First-principles data

- scheelite-type yttrium orthovanadate (I41/a, No. 88): DFT (PBEsol) calculated direct gap Eg,dir 2.708 eV [lab value: YVO4 (I41/amd): band gap 3.5 eV (host of activated phosphor)]
- Al2B4PAs5 (Cm): SevenNet-l3i5 (machine-learned potential) (remark: without LO-TO splitting) maximum zone-center phonon frequency (no LO-TO splitting) 691 cm^-1
- Ga5Al3Se5S3 (P3m1, No. 156): PBE0 calculated Eg 2.54 eV
- ScMoFe (Imma, No. 74): SevenNet-0 (machine-learned potential) K0 115 GPa
- HfSe (Cmcm, No. 63): hybrid DFT (HSE06) calculated Eg 0.00 eV
- LuAuAg (I4mm): TM calculated Eg 0.00 eV
- cubic NO2 (Im-3): rev-vdW-DF2 atomic volume 12.8 Å³ per atom [lab value: volume 12.94 Å³/atom (100 K, diffraction)]
- RhNi7 (Fm-3m): PBEsol+DMFT maximum long-time d-shell magnetic moment in the paramagnetic phase 0.433 μ_B, highest instantaneous on-site magnetic moment of the d electrons 1.225 μ_B, quasi-particle mass in units of the bare band mass 2.134
- Tl6OSe2 (P-3m1, No. 164): DFT (r2SCAN) effective mass of electrons 0.20 m_e
- NbMoO5 (P4/nmm, No. 129): PBEsol+SOC DOS within ~0.4 eV of EF 0.310 states/eV per atom
- Ti4MgSiC2 (P-6m2, No. 187): r2SCAN+SOC E_f -0.73 eV atom⁻¹
- In8AlGaP6As4 (C2, No. 5): DFT (r2SCAN) atomic volume 25.6 Å³ per atom
- Hf2ZrS3Se3 (Cm): MACE-MPA-0+D3(BJ) (machine-learned potential) atomic volume 22.8 Å³ per atom
- cesium hexafluoroosmate(V) (R-3m, No. 166): DFT-LDA magnetic moment 0.38 μ_B/atom
- InTeO3H (P-1, No. 2): optB86b-vdW hole effective mass (harmonic mean over directions) 1.423 m_e
- CaP2GeO6 (R-3, No. 148): hybrid DFT (HSE06) (remark: doubtful: the cell's symmetry or starting geometry may have kept it from a lower structure) E_f -1.79 eV atom⁻¹